TiGeO₄ (space group Cmmm), neutral Ge-on-Ti antisite (GeTi), calculated in a cell of 24 atoms by r2SCAN => computed widest gap in the density of states around E_F 2.028 eV, computed HOMO-LUMO energy gap ΔE_HL 2.028 eV
Ga₃AsSb₂ (space group P3m1), (112̄0) surface, 4.2-Å-thick slab by PBEsol => VBM depth below vacuum 5.0 eV
hexagonal cadmium selenide, (101̄0) surface, 15.2-Å-thick slab by HSE06+D3(BJ) => computed bandgap energy 1.9 eV; vs experiment: bulk CdSe (P63mc): band gap = 1.74 eV (300 K)
ZrSi₂ (zirconium disilicide), (110) thin film, thickness: approx. 7 Å by PBEsol (remark: doubtful) => density of states within about 0.2 eV of the Fermi energy 0.404 states/eV per atom
Na (sodium) (space group Pm3̄n) by PBE+rVV10L => density of states within about 0.4 eV of the Fermi energy 0.478 states/eV per atom
Na₂ReIBr₅, atomically thin sheet by r2SCAN => computed bandgap energy 1.8 eV
cuprostibite (dicopper antimonide), neutral Cu-on-Sb antisite (CuSb), supercell size: 24 atoms, chemical potential limit: Sb-rich by PET-OMAD-S (machine-learned potential) => formation energy E_f 0.9 eV
TiTaGe₂Si₂ (space group C2) by r2SCAN => density of states within about 0.2 eV of the Fermi energy 0.279 states/eV per atom
brookite titanium dioxide (space group Pbca) by PBE => V/N 11 Å3/atom; vs experiment: volume = 10.72 Å³/atom (diffraction)
CoCuAl₂ (space group P4/mmm), neutral Al-on-Cu antisite (AlCu), calculated in a cell of 32 atoms by r2SCAN => density of states within about 0.4 eV of the Fermi energy 0.241 states/eV per atom, spin polarization near the Fermi level 3.82 %, total magnetization of the cell 4.743 Bohr magnetons, maximum local spin moment 0.770 Bohr magnetons
Hf₂CH (space group R3̄m), (101̄0) surface, 3.8-Å-thick slab by PBEsol => E_vac − E_F 4.0 eV
ordered Ga₀.₅Al₀.₅As₀.₅Sb₀.₅ (space group R3m), +0.8% biaxial strain in the (0001) plane, indexed on the ordered cell by r2SCAN => computed widest gap in the density of states around E_F 0.732 eV, computed HOMO-LUMO energy gap ΔE_HL 0.732 eV
Ga6P3As2Sb (space group P3m1) by PBE => G_VRH 40.09 GPa, VRH Young's modulus 99.27 GPa, c11 121.6 GPa, c12 38.61 GPa, c13 28.73 GPa
1T-platinum ditelluride by PBEsol => a-axis length 4.037 Å, c lattice constant 5.121 Å, density ρ 10.34 g/cm^3, mean nearest-neighbour distance 2.691 Å, shortest nearest-neighbor distance 2.691 Å; vs experiment: a = 4.01, c = 5.2 Å (CdI2 type (C6)), density = 10.16 g/cm³ (moncheite)
FeCoB (space group Fmmm), (110) surface, 3.5-Å-thick slab by MACE-MPA-0 (machine-learned potential) => E_surf 2.6 J/m²
CoPt₃Cu₂ (space group P3m1) by MACE-MPA-0 (machine-learned potential) => bulk modulus 205 GPa
Ta4VC5 (space group Immm) by PET-OMat-S (machine-learned potential) => E_f -0.6 eV per atom
ordered Ta₀.₅Nb₀.₅C (space group R3̄m), (112̄0) surface, 4.7-Å-thick slab by r2SCAN+SOC => density of states within about 0.2 eV of the Fermi energy 0.493 states/eV per atom
Fe₂As (diiron arsenide) (space group P4/nmm) by SevenNet-l3i5 (machine-learned potential) => V/N 13 Å3/atom; vs experiment: volume = 13.10 Å³/atom (diffraction)
RhCuAg₂ (space group Cmmm) by PBEsol => V/N 15 Å3/atom
SnSi₄C₃Ge₂ (space group P3m1) by PET-OMAD-S (machine-learned potential) => G_VRH 62.45 GPa, VRH Young's modulus 159.3 GPa, c11 188.4 GPa, c12 73.32 GPa, c13 69.83 GPa, c33 273.7 GPa
Hf₃S₂Se₂Te₂, Te-site Bi (BiTe) in a sheet, 1 out of 6 by r2SCAN (remark: doubtful) => E_vac − E_F 5.2 eV
HfTaC₂ (space group P4/mmm), (110) surface, 4.5-Å-thick slab by PBEsol => E_surf 2.0 J/m²
beta-tin nitride, (0001) surface, 8.7-Å-thick slab by HSE06 => electron affinity 5.5 eV
β-gallium oxide (space group C2/m), (100) surface, 18.2-Å-thick slab by PBE0@PBE => computed min. direct gap 4.407 eV; vs experiment: bulk Ga2O3 (β, C2/m): smallest direct gap = 4.9 eV (ARPES)
Hf₃N₄ (hafnium(IV) nitride) (space group I4₁/amd), Hf-site Al (AlHf) (4-fold site), 1 out of 12 by PBEsol => a-axis length 6.315 Å, c lattice constant 8.944 Å, average nearest-neighbor distance at the 4-coordinate dopant site 1.982 Å, per-atom volume change ΔV/V_0 -1.638 %
Mo (molybdenum) (space group Im3̄m) by PBE => density of states within about 0.2 eV of the Fermi energy 0.616 states/eV per atom, Fermi-surface average of v_F 8.051 10⁵ m/s
BaCu2As2 (space group I4/mmm), (100) surface, 10.5 Å film by r2SCAN+D3(BJ) => density of states within about 0.2 eV of the Fermi energy 0.523 states/eV per atom
CsCl-type LuAu, (110) surface, 7.4-Å-thick slab by PBEsol => E_vac − E_F 3.6 eV
ordered NaMgSb₀.₅As₀.₅ (space group Pmma), (110) surface, 6.7-Å-thick slab by PBEsol => E_surf 0.6 J/m²
Na₂Li (space group Cmcm) by PBEsol => density ρ 0.949 g/cm^3, mean nearest-neighbour distance 3.354 Å, a-axis length 10.79 Å, unit cell dimension b 6.031 Å, c lattice constant 5.695 Å, mean separation ⟨d⟩ between sodium and its 12 closest neighbors 3.538 Å
Cu₂ZnPbS₄ (space group I4̄), neutral vacant Cu site (VCu) (site 1 of 2), pure-element reservoirs, 32-atom supercell by PBEsol => formation energy E_f 1.1 eV